Calculated properties

r2SCAN predicts that Ti4W2Ge5 in Ibam has a Ti 3d partial density of states at the Fermi level per eV per Ti atom of 0.92, a W 5d partial density of states at the Fermi level per eV per W atom of 0.51, a Ge 4s partial density of states at the Fermi level per eV per Ge atom of 0.010 and a Ge 4p partial density of states at the Fermi level per eV per Ge atom of 0.078. r2SCAN gives SrGa2Al2 in #139 a real permittivity ε′ at 633 nm of -0.63 and an ε_2 at 633 nm of 24. r²SCAN+rVV10 gives Cs2AtBr7 in I4/mmm an EFG tensor eigenvalue V_zz for Cs of 0.32 ×10²¹ V/m², an asymmetry parameter of the electric field gradient at Cs of 0.00, an absolute value of eQV_zz/h at the cesium nucleus of 0.026 MHz, a position of the highest-frequency peak in the cesium NQR spectrum of 0.006 MHz, an EFG tensor eigenvalue V_zz for At of -310 ×10²¹ V/m² and an asymmetry parameter of the electric field gradient at At of 0.00. r2SCAN predicts that YHf4Rh5 in #123 has an absorption cross section per particle volume (C_abs/V) for a small sphere immersed in water, 400 to 700 nm of 19 μm²/μm³ and an absorption cross section per particle volume (C_abs/V) for a small sphere immersed in water, 700 to 1350 nm of 7.4 μm²/μm³. r²SCAN+U predicts that CoAs2Te2O10 in P-1 has a B_0 of 120 GPa. r2SCAN predicts that ScGaO3 in #62 has a V/N of 10.0 Å³/atom. r2SCAN predicts that Cu2BS3 in Cc (remark: metallic, and in good metals electrons carry most of the heat) has a ratio of bulk modulus to shear modulus of 2.45, a longitudinal wave velocity of 6.17 km/s, a v_t of 3.17 km/s, a mean sound speed of 3.55 km/s, a Debye temperature of 427 K and a minimal lattice thermal conductivity (k_min) of 1.1 W/m·K. r²SCAN+rVV10 gives CsLi2TeCl in I4mm a heat of formation of -1.59 eV/atom. r²SCAN + spin-orbit coupling predicts that InTiSbO6 in P-31c has a r2SCAN band gap with spin-orbit coupling of 3.20 eV. r2SCAN predicts that Mg3Rh2Ag in #123 has a Rh 4d partial density of states at the Fermi level per eV per Rh atom of 0.36 and an Ag 4d partial density of states at the Fermi level per eV per Ag atom of 0.021. r2SCAN gives KLuGeSe3 in #11 a r²SCAN energy gap without spin-orbit interaction of 1.22 eV. r²SCAN+rVV10 gives As2Se2S in #12 a S 3p-band center vs. VBM (occupied states) of -3.16 eV. r²SCAN+rVV10 gives CsErGeSe3 in P21/m a Cs 5p orbital occupancy per atom of 6.0, a Cs 5p-band center vs. VBM (occupied states) of -8.63 eV, an Er 5d orbital occupancy per atom of 1.8, a Ge 4s orbital occupancy per atom of 1.7, a Ge 4s-band center vs. VBM (occupied states) of -7.24 eV and a Ge 4p orbital occupancy per atom of 2.2. r²SCAN+U gives ZnCrSi4O10 in #130 an electron effective mass of 0.56 mₑ. r²SCAN shifted to the HSE06 gap predicts that K2Bi2O5 in #1 has a zero-frequency electronic refractive index of 1.91, an electronic dielectric constant of 3.66, an index of refraction at 589 nm of 1.99, a birefringence in the long-wavelength limit of 0.106, a double refraction for 589 nm light of 0.132 and a V_d of 14. r2SCAN gives Pb2(IO3)(PO4) in #14 a V/N of 15.1 Å³/atom. In the lab, it shows a volume of 15.01 Å³/atom (293 K, diffraction).